First-principles data

| Formula | Space group | System | Theory | Volume [Å³ per atom] | lab value |
|---|---|---|---|---|---|
| In2AsSb | P3m1 | - | PBE+D3 | 32.5 | - |
| VTaO4 | Cmc2_1 | under an applied pressure of 5 GPa | GGA-PBEsol | 10.9 | - |
| Ba3ZrTi2O9 | P-3m1 | - | SevenNet-0+D3(BJ) (machine-learned potential) | 13.6 | - |
| FePtPd2Ni4 | Pmm2 | biaxially strained by +0.5% in the (010) plane | PET-OMat-S (machine-learned potential) | 12.8 | - |
| NiCo2B | Pnma | - | GGA-PBEsol | 9.0 | - |
| hcp Ag | - | - | PBE+D4 | 17.0 | volume 17.81 Å³/atom (diffraction) |
| AlN | Fm-3m | - | PET-OMAD-S (machine-learned potential) | 8.3 | AlN (P63mc): volume 10.43 Å³/atom (diffraction) |
| wurtzite BP | P63mc | - | GFN1-xTB (tight binding) | 12.0 | BP (F-43m): volume 11.77 Å³/atom (diffraction) |
| BaCa3O4 | C2/m | - | PET-OMat-S (machine-learned potential) | 16.2 | - |
| La2NiInSb4 | P-4m2 | - | GGA-PBEsol | 25.2 | - |
| BeZnSe2 | P3m1 | - | GGA-PBEsol | 19.6 | - |
| Ta4Pt3Ni9 | P-6m2 | - | GGA-PBE | 13.4 | - |
| Fe5B2P | I4/mcm | +1.5% biaxial strain in the (001) plane | GGA-PBEsol | 9.4 | unstrained Fe5B2P (I4/mcm): volume 9.70 Å³/atom (diffraction) |
| TiZr2WSi4 | Pmm2 | - | MACE-MPA-0 (machine-learned potential) | 16.5 | - |
| Pd2Ni2SiGe3 | Pm | - | GGA-PBEsol | 14.3 | - |
| ordered Si0.5Ge0.5 | P-3m1 | biaxially strained by +3% in the (0001) plane | Tersoff (force field) | 22.3 | - |
| NiCuIn4 | I422 | - | GGA-PBE | 19.5 | - |
| ordered Sn0.5Si0.5C | P3m1 | biaxially strained by -0.75% in the (0001) plane | RPBE+D3 | 13.1 | - |
| YAlO3 | R-3c | - | r²SCAN | 10.1 | YAlO3 (P63/mmc): volume 12.34 Å³/atom (diffraction) |
| Ru11Co | Pmm2 | - | rVV10 | 13.9 | - |
| NaBrF | I4/mmm | under an applied pressure of 4.5 GPa | PET-MAD-S 1.6 (machine-learned potential) | 17.2 | - |
| SnCd2Se2Te | P3m1 | at 6 GPa | DFT-LDA | 22.8 | - |
| Na3Mn2TaO6 | Fddd | - | PBE+U | 11.9 | - |
| Ca2Y2CSb2 | P-6m2 | - | GGA-PBEsol | 28.2 | - |